Calculated properties

Crystal & Symmetry & Case & Method & Remark & Result & experimental value \\
\hline
Mg$_{2}$Y$_{6}$Ga$_{3}$Si & #107 & -0.8% biaxial strain parallel to (001) & v2-sregTM & - & D(E) averaged from about 0.4 eV below to about 0.4 eV above E$_{F}$ 0.645 states/eV per atom & - \\
ScZrRuPt & #119 & - & N12 & - & D(E) averaged from about 0.4 eV below to about 0.4 eV above E$_{F}$ 0.715 states/eV per atom & - \\
ordered In$_{0.75}$Ga$_{0.25}$As & #115 & - & HSE06 & - & theoretical band gap E$_{g}$ 0.5 eV & In0.75Ga0.25As (alloy, F-43m): band gap 0.57 eV (12 K, band-to-band photoluminescence peak) \\
WCoPt & #44 & uniaxially strained by -1% along [010] & PBEsol & without LO-TO splitting & ω$_{max}$(Γ) 233 cm-1 & - \\
Rb2KAt3 & P-3m1 & - & r2SCAN+SOC & - & orientationally averaged effective hole mass (harmonic average) 0.713 mₑ & - \\
B19 VPt & #51 & - & LAK & doubtful: the average over energy may be far from the value at the Fermi level itself, and can even change the other way & D(E) averaged from about 0.2 eV below to about 0.2 eV above E$_{F}$ 0.981 states/eV per atom & - \\
CrSe2 & R-3m & - & r2SCAN+rVV10+SOC & - & D(E) averaged from about 0.2 eV below to about 0.2 eV above E$_{F}$ 0.537 states/eV per atom; maximum local spin moment 2.853 Bohr magnetons; largest orbital moment magnitude on any atom 0.018 Bohr magnetons & - \\
post-perovskite magnesium metagermanate & #63 & - & DD-RSH-CAM & - & theoretical direct band gap 6.504 eV & MgGeO3 (Pbca): optical gap 5.68 eV (polycrystal, 295 K, diffuse reflectance) \\